Simulation summary

According to r²SCAN+U, Cu14BaO8 in P3121, trigonal has a volume per atom of 14.0 Å^3/atom.
According to HSE06, SnGa4O7 in Pmn21, orthorhombic has a volume per atom of 14.9 Å^3/atom.
According to r2SCAN, SnB12Cl12 in Cm, monoclinic has a volume per atom of 21.3 Å^3/atom.
According to r2SCAN, RhBO3 in P6322 has a volume per atom of 9.2 Å^3/atom.
At the r²SCAN+U level, Ni15Ge2O19 in P-31m shows a volume per atom of 10.9 Å^3/atom.
At the r2SCAN level, MgNaRbBr2Cl2 in Pmc21, orthorhombic shows a volume per atom of 27.2 Å^3/atom.
At the r²SCAN+rVV10 level, BiTlPt2Ra6 in Pmn21, orthorhombic shows a volume per atom of 42.5 Å^3/atom.
At the r²SCAN+rVV10 level, Sr2HgAs2 in Cmc21 shows a volume per atom of 28.4 Å^3/atom.
At the r²SCANh level, Cu6BaO4 in P21/c, monoclinic shows a volume per atom of 14.6 Å^3/atom.
At the r2SCAN level, half-Heusler CdLiSb shows a volume per atom of 24.9 Å^3/atom.
At the r2SCAN level, TiAgBaSbO6 in F-43m, cubic shows a volume per atom of 12.5 Å^3/atom.
At the r²SCAN+rVV10 level, AlCa3Sb3 in Pnma, orthorhombic shows a volume per atom of 29.3 Å^3/atom.
According to r2SCAN, Ca3YO4 in Pm-3m has a volume per atom of 13.7 Å^3/atom.
At the r2SCAN level, Fe8Co3Ni in P-3m1 shows a volume per atom of 11.5 Å^3/atom.
At the r²SCAN+rVV10 level, SnRb2Cl2F2 in Pnma, orthorhombic shows a volume per atom of 26.5 Å^3/atom.
At the r2SCAN level, Fe2AlSi3 in P21/c shows a volume per atom of 12.9 Å^3/atom.
According to r2SCAN, α-NbO2 in I41/a has a volume per atom of 11.8 Å^3/atom. When NbO2 (I41/a) is measured, the volume is 11.72 Å³/atom (diffraction).
At the PBEsol level, ZnTa2C in P63/mmc, hexagonal shows a volume per atom of 14.0 Å^3/atom.
At the r²SCAN+rVV10 level, Bi3Pt2IrMg3 in P3m1, trigonal shows a volume per atom of 22.0 Å^3/atom.
At the r2SCAN level, BaLa2ZnS5 in I4/mcm shows a volume per atom of 24.3 Å^3/atom. Experiment gives it a volume of 24.20 Å³/atom (diffraction).
At the optB86b-vdW level, In2Se in P-3m1, trigonal shows a volume per atom of 27.7 Å^3/atom.
At the r2SCAN level, Ir3Lu5 in P63/mcm, hexagonal shows a volume per atom of 21.6 Å^3/atom.
According to HSE06, NbTaZnO6 in P21212, orthorhombic has a volume per atom of 11.4 Å^3/atom.
According to r2SCAN, Ru2SrO6 in P-31m, trigonal has a volume per atom of 13.8 Å^3/atom.